DFT results

compound	space group	system	method	remark	result	observed
InPt<sub>2</sub>Cr	#123	(001) plane strained biaxially by -2.4%	HSE	doubtful: the run may have ended in a false, metastable or unconverged electronic or spin state	largest single-site spin moment (m<sub>max</sub>) 3.785 μ_B	-
FeCs<sub>2</sub>BrF<sub>6</sub>	#139	uniaxially strained by +2.4% along [110]	HSE	-	largest single-site spin moment (m<sub>max</sub>) 4.323 μ_B; E(ε) − E(0) 0.972 meV/atom; stress along the uniaxial loading direction (positive for tension) 0.771 GPa	-
Pd<sub>3</sub>CoTi<sub>8</sub>	#123	(110) plane strained biaxially by +1%	GGA-PBEsol	doubtful	largest single-site spin moment (m<sub>max</sub>) 0.550 μ_B	-
NaCrSe2	P-3m1	at 1.5 GPa	optPBE-vdW	-	largest single-site spin moment (m<sub>max</sub>) 2.980 μ_B; MAE per atom (> 0 for easy axis) 0.006 meV/atom; magnetocrystalline anisotropy energy density (positive for an easy axis) 0.050 MJ/m³; orbital magnetic moment of the most magnetic element 0.004 μ_B	NaCrSe2 (R-3m) at ambient pressure: ordered moment = 2.3 μB (for Cr, neutron diffraction)
ordered Ba<sub>0.5</sub>Sr<sub>0.5</sub>FeO<sub>3</sub>	#123	120° spin spiral	WC	-	largest single-site spin moment (m<sub>max</sub>) 2.728 μ_B	-
TiMn<sub>2</sub>ZnO<sub>6</sub>	#146	(0001) plane strained biaxially by +1.5%	rMS-RPBEl	-	largest single-site spin moment (m<sub>max</sub>) 4.411 μ_B	-
Y2CoAuO6	R-3	-	r²SCAN	doubtful	largest single-site spin moment (m<sub>max</sub>) 0.655 μ_B	-
B-type Gd<sub>2</sub>O<sub>3</sub>	-	-	BEEF-vdW	-	largest single-site spin moment (m<sub>max</sub>) 6.761 μ_B	-
BiDy<sub>2</sub>O<sub>2</sub>	#139	at 2.5 gigapascals	HSE	-	largest single-site spin moment (m<sub>max</sub>) 4.921 μ_B	-
PbFeBa<sub>2</sub>O<sub>6</sub>	#123	-	HSEsol	-	largest single-site spin moment (m<sub>max</sub>) 3.612 μ_B	-
CrCsTe<sub>2</sub>	#160	-	MN15	-	largest single-site spin moment (m<sub>max</sub>) 3.719 μ_B	-
Pu<sub>2</sub>SOF<sub>2</sub>	#115	P-4m2-type order, 67% pairs of dissimilar atoms	GGA-PBEsol	-	largest single-site spin moment (m<sub>max</sub>) 4.468 μ_B; total energy with respect to the P-4m2 configuration with 33% unlike-atom pairs -107.4 meV/atom	-
PrBr<sub>3</sub>	#63	-	rev-vdW-DF2	-	largest single-site spin moment (m<sub>max</sub>) 1.941 μ_B	-
C<sub>12</sub>H<sub>10</sub>CuN<sub>12</sub>	#2	(001) plane strained biaxially by +1.5%, remaining dimensions unchanged	r2SCAN+D4	-	largest single-site spin moment (m<sub>max</sub>) 0.679 μ_B	-
intermetallic YMn3Ga9	C2/m	cell parameters taken from YMn3Al9	GGA-PBEsol	doubtful	largest single-site spin moment (m<sub>max</sub>) 0.997 μ_B	-
HfMnF<sub>6</sub>	#225	parallel magnetic moments	GGA-PBEsol	-	largest single-site spin moment (m<sub>max</sub>) 4.580 μ_B	-
VMoHfS<sub>6</sub>	#149	-	sX-LDA	-	largest single-site spin moment (m<sub>max</sub>) 1.961 μ_B	-
PbMnMgF6	P312	-	HSE	-	largest single-site spin moment (m<sub>max</sub>) 4.637 μ_B	-
BaCuSnF6	C2	-	LDA+U	-	largest single-site spin moment (m<sub>max</sub>) 0.777 μ_B	-
MoMnBa<sub>2</sub>O<sub>6</sub>	#225	-	AK13	doubtful: the result may owe much to the strain of another method's geometry	largest single-site spin moment (m<sub>max</sub>) 4.265 μ_B	ordered moment = 4.04 μB (cubic rock-salt-ordered double perovskite, powder, for Mn, neutron diffraction)
thortveitite-type Mn2P2O7	C2/m	-	DFT-LDA	-	largest single-site spin moment (m<sub>max</sub>) 4.581 μ_B	-
VGdO<sub>3</sub>	#221	fixed PrVO<sub>3</sub> cell	GGA-PBEsol	doubtful	largest single-site spin moment (m<sub>max</sub>) 6.568 μ_B	-
NpI<sub>3</sub>	-	2D slab	HSE	-	largest single-site spin moment (m<sub>max</sub>) 3.967 μ_B	-
ordered PbMnS<sub>0.5</sub>Te<sub>1.5</sub>	#12	-	SOGGA	not the ground state	largest single-site spin moment (m<sub>max</sub>) 4.329 μ_B	-
MoFeS<sub>4</sub>Cl	#129	-	TASK	-	largest single-site spin moment (m<sub>max</sub>) 3.766 μ_B	-
KLuFeCl6	P312	-	CAM-B3LYP	-	largest single-site spin moment (m<sub>max</sub>) 3.653 μ_B	-
cubic LaCoO3	Pm-3m	-	PBEsol+SOC	doubtful	largest single-site spin moment (m<sub>max</sub>) 1.404 μ_B	-
MoKRbCl<sub>4</sub>Br<sub>2</sub>	#5	uniaxially strained by +2.4% along [001]	HSE	-	largest single-site spin moment (m<sub>max</sub>) 1.528 μ_B	-
ordered MoReS<sub>1.5</sub>Te<sub>2.5</sub>	#156	at 1 gigapascals	HSE03	-	largest single-site spin moment (m<sub>max</sub>) 0.793 μ_B	-
BaNiTe2O8	R-3	spins parallel	HSE	-	largest single-site spin moment (m<sub>max</sub>) 1.687 μ_B	-
La2NiVO6	R-3	at 4.5 GPa	r2SCAN+rVV10	-	largest single-site spin moment (m<sub>max</sub>) 1.632 μ_B	-
CoCsCl<sub>3</sub>	#194	-	TPSS	-	largest single-site spin moment (m<sub>max</sub>) 2.550 μ_B	ordered moment = 3.11 μB (for Co, extrapolated to 0 K, by neutron diffraction, on a single crystal)